Computed values

Compound, Space group, Case, Functional, Calculated minimum direct band gap [eV], measured
Ba2MgS3, Immm, -, HSE06 hybrid DFT, 3.109, -
KMg4Sb3, P4/mmm, -, r2SCAN+SOC, 1.319, -
Sr2SiSe5, Cm, on the lattice of Ba2SiSe5, HISS, 2.534, -
MgZn2S3, P31m, -, MN12-SX, 3.500, -
Xe, P63/mmc, at 1.5 GPa, sX-LDA, 7.020, Xe (Fm-3m) at ambient pressure: band gap = 9.29 eV
HgZn3SeTe3, No. 160, at 2 GPa, evGW0@r2SCAN, 0.880, -
InAl2NP2, I-4m2, "-4.5% uniaxial strain along [001], other dimensions held", TPSSh, 1.266, -
In3PAs2, No. 156, -, HSE06 hybrid DFT, 0.644, "In3PAs2 (alloy, F-43m): band gap = 0.7 eV (0 K, transmission edge and photoluminescence)"